DFT results

* NaSnIrH<sub>6</sub> [P3m1], using the NaPbIrH<sub>6</sub> cell parameters: hybrid DFT (HSE06) computed smallest direct gap 2.720 eV
* delafossite copper gallium oxide, P = 2.5 GPa: hybrid DFT (HSE06) computed smallest direct gap 3.912 eV; vs measured: CuGaO2 (Pna21) at ambient pressure: band gap 1.47 eV (powder, diffuse reflectance absorption edge)
* Zr<sub>3</sub>SiO<sub>8</sub> [I-42m]: hybrid DFT (HSE06) computed smallest direct gap 5.860 eV
* Sr<sub>3</sub>Se<sub>2</sub>Te [P-3m1], using the Ba<sub>3</sub>Se<sub>2</sub>Te cell parameters: DFT (LDA) computed smallest direct gap 1.893 eV